First-principles data

Sc3Y2GaN6 (space group P3m1) by HISS → electron effective mass 0.53 m_e
tetragonal GaNa4I5 (space group I4/m, No. 87) by r²SCAN → density 3.852 g/cm³, mean distance to the nearest neighbour 3.226 Å, lattice constant a 10.28 Å, lattice constant c 6.502 Å, mean distance from the Na site to its 6 nearest neighbours 3.242 Å
bixbyite gallium(III) oxide, under 3 GPa pressure by r²SCAN → lattice constant a 9.222 Å, density 6.350 g/cm³, mean distance to the nearest neighbour 1.929 Å, shortest distance from O to its first shell of neighbours 1.924 Å, longest distance from O to its first shell of neighbours 2.032 Å, change in volume -1.353 % [experimental value: Ga2O3 (Ia-3): a = 9.255 Å (film, X-ray diffraction); Ga2O3 (α, R-3c) at ambient pressure: density = 6480 kg/m³]
InGeO3 (space group P-31m) by rVV10 → hole mass (harmonic mean over directions) 0.827 m_e, shear modulus (Hill average) 38.34 GPa, Young's modulus (Hill average) 101.6 GPa, elastic constant C11 189.8 GPa, elastic constant C12 75.46 GPa
orthorhombic Ag3ZnPt4La2 (space group C222, No. 21) by r²SCAN → mean distance from Ag to its 8 nearest neighbours 2.805 Å
hexagonal AuAgRb2Se2 (space group P-6m2, No. 187) by r²SCAN → formation energy -0.79 eV/atom
monoclinic CdAg2GeS2Se2 (space group C2, No. 5) by GGA-PBEsol → formation energy -0.30 eV/atom
trigonal BiVBaO6 (space group P312, No. 149) by MS1 (remark: doubtful) → hole mass (harmonic mean over directions) 2.535 m_e
tetragonal AlScN2 (space group I41/amd, No. 141), (110) in-plane biaxial strain of -1.5% by mBEEF → theoretical band gap 1.39 eV
monoclinic barium metaniobate (space group C2/m, No. 12) by mBJ (remark: doubtful) → hole mass (harmonic mean over directions) 1.924 m_e
ScInN2 (space group R-3m), +2.4% biaxial strain in the (0001) plane, other dimensions held by HSE → theoretical band gap 2.86 eV
Al2PAs (space group P-4m2), +1.2% uniaxial strain along [001] by optPBE-vdW → theoretical smallest direct gap 1.649 eV
tetragonal VTiSi (space group P4/nmm, No. 129) by GGA-PBEsol → lowest optical phonon at the zone centre (negative if imaginary) 164.8 cm⁻¹
trigonal In6P3AsSb2 (space group P3m1, No. 156) by GAM → volume 30.9 Å³/atom
PNO2F6 (space group C2/m) by r²SCAN+D3(BJ) (remark: without LO-TO splitting) → highest zone-center phonon 2444 cm-1
rhombohedral In4BSb5 (space group R3m, No. 160) by r²SCAN (remark: without LO-TO splitting) → highest zone-center phonon 517 cm-1
MgGa4O7 (space group C2/c), at 1.5 GPa by GGA-PBEsol → lowest optical phonon at the zone centre (negative if imaginary) 49.41 cm⁻¹, mean electronic relative permittivity 3.500, long-wavelength refractive index (mean over directions) 1.871
orthorhombic AlGa3PAs3 (space group Amm2, No. 38) by r²SCAN (remark: without LO-TO splitting) → highest zone-center phonon 381 cm-1
orthorhombic Zn2MgTe3 (space group Cmc21, No. 36) by PET-OMat-S+D3(BJ) (machine-learned potential) → energy of mixing from ZnTe and MgTe in the P63mc structure 9.631 meV/atom
Ag2Al2Se2TeS (space group P1), at 6 GPa by mBEEF → volume 22.8 Å³/atom
orthorhombic Zn4SrBa (space group Imm2, No. 44) by PET-OMat-S (machine-learned potential) (remark: doubtful: it relaxed to a cell whose proportions differ from the given one's by over 8%) → volume 26.1 Å³/atom
NaLiRaSnSe4 (space group I-4) by r²SCAN+D3(BJ) → mean electronic relative permittivity 5.041, long-wavelength refractive index (mean over directions) 2.245, birefringence (extraordinary less ordinary index) -0.012
tetragonal Pd2CoCr (space group P4/mmm, No. 123) by HSE (remark: doubtful: it relaxed to a cell whose proportions differ from the given one's by over 8%) → formation energy -0.22 eV/atom
tetragonal Cu2NdGe2 (space group I4/mmm, No. 139) by r²SCAN → density of states within about 0.2 eV of the Fermi level 0.601 states/eV per atom, spin polarisation near the Fermi level 52.31 %, largest spin moment on one atom 2.813 μB